Computed values

Within GGA-PBE, Ga10P8SbAs (Pm) is found to have a V/N of 22.0 Å³ per atom. Within GGA-PBEsol, LaMnSi$_{2}$ (#63) is found to have a density of states N(E) averaged over approximately E$_{F}$ ± 0.2 eV of 0.445 states/eV per atom, a spin polarisation in the vicinity of the Fermi level of -20.86 % and a highest spin moment of any atom of 1.848 Bohr magnetons. When LaMnSi2 (Cmcm) is measured, the ordered moment is 2.07 μB (for Mn, give or take 0.19, at 2 K, by neutron diffraction, on a powder). Cs2CuF4 (I4/mmm) was studied in GGA-PBEsol (remark: doubtful: the cells may be in different spin or electronic states, so their differences needn't come from the stated change), where its magnetic moment equals 0.14 μB per atom. Within GFN1-xTB (tight binding), In$_{3}$AlAs$_{3}$P (#160) is found to have a V/N of 25.4 Å³ per atom. Mg$_{5}$HgO$_{6}$ (#10) was studied in GGA-PBEsol, where its calculated E$_{g}$^dir equals 1.561 eV. Within GGA-PBE, α-manganese telluride (-3% biaxial strain parallel to (0001)) is found to have a magnetic moment of 0.00 μB per atom. Within HSE, cubic barium titanate (-0.8% biaxial strain parallel to (001)) is found to have a calculated band gap of 3.08 eV. In experiments on unstrained BaTiO3 (Pm-3m), the band gap is 3.41 eV (thermal gap from high-temperature equilibrium conductivity (above 600 C), conductivity minimum vs PO2). rock-salt ScBi (Fm-3m) was studied in r²SCAN (remark: without LO-TO splitting), where its highest Γ-point phonon frequency equals 187 cm⁻¹.